Computed values

We ran GGA-PBEsol on Cd2Hg2ZnSe5 (I-4m2) (+2% uniaxial strain along [001], other dimensions held) and found that its energy relative to the unstrained cell is 1.980 meV/atom and its uniaxial stress, positive in tension is 1.315 GPa. When Sc6RuSe2 (P-62m, No. 189) (at 6 GPa) is calculated with PET-OMat-S (machine-learned potential), the volume is 18.9 Å³ per atom. When Mg3Zn3S2Se4 (P3m1) (at 4 GPa) is calculated with RS-DDH, the calculated band gap is 3.33 eV. We ran GGA-PBEsol on PuOs2Sn2 (I4/mmm, No. 139) and found that its density is 13.72 g/cm³, its mean distance to the nearest neighbour is 2.739 Å, its lattice constant a is 4.338 Å, its lattice constant c is 11.09 Å and its mean distance from the Sn site to its 5 nearest neighbours is 2.614 Å. We ran HSE06 hybrid DFT on CrPt12Zn3 (P4/mmm, No. 123) and found that its volume is 14.7 Å³ per atom. When YGa (Cmcm, No. 63) (under uniaxial strain of -2% in the [100] direction) is calculated with HSE06 hybrid DFT, the volume is 23.9 Å³ per atom. Experiment gives unstrained YGa (Cmcm) a volume of 23.79 Å³/atom (diffraction). We ran EAM (force field) on Ti2WMoCo8 (P3m1) and found that its volume is 13.0 Å³ per atom. We ran GGA-PBEsol on Sc6AlN7 (I4/mmm, No. 139) (at 4.5 GPa) and found that its volume is 10.6 Å³ per atom. When LaAuCu2 (R3m) is calculated with SevenNet-l3i5 (machine-learned potential), the shear modulus (Hill average) is 21.27 GPa, the Young's modulus (Hill average) is 58.71 GPa, the energy relative to the Amm2 structure is 36.63 meV/atom, the Poisson's ratio (Hill average) is 0.380, the longitudinal speed of sound in a polycrystal is 3.423 km/s and the transverse speed of sound in a polycrystal is 1.505 km/s. We ran RS-DDH on ordered CsRbAuP0.5As0.5 (Pm, No. 6) and found that its calculated band gap is 1.56 eV. We ran r2SCAN meta-GGA on Al3Ga3Sb4As2 (P3m1, No. 156) and found that its density is 4.748 g/cm³, its mean distance to the nearest neighbour is 2.566 Å, its lattice constant a is 4.245 Å, its lattice constant c is 20.78 Å and its mean distance from the Ga site to its first shell of neighbours is 2.589 Å. When Mg2HgC3N6 (C2/m, No. 12) is calculated with PET-OMAD-S (machine-learned potential), the lowest optical phonon at the zone centre (negative if imaginary) is 76.78 cm⁻¹. When Sc4Ag2HgAl (R-3m, No. 166) is calculated with DFT-LDA, the density of states within about 0.2 eV of the Fermi level is 0.922 states/eV per atom. We ran MACE-MPA-0 (machine-learned potential) on LiSe (P63/mmc, No. 194) and found that its volume is 19.8 Å³ per atom. We ran MS0 on WN (Pnma) and found that its density of states within about 0.4 eV of the Fermi level is 0.385 states/eV per atom. When ordered CaCd0.5Zn0.5Se2 (I-42m, No. 121) is calculated with GGA-PBEsol, the energy of formation is -1.12 eV per atom.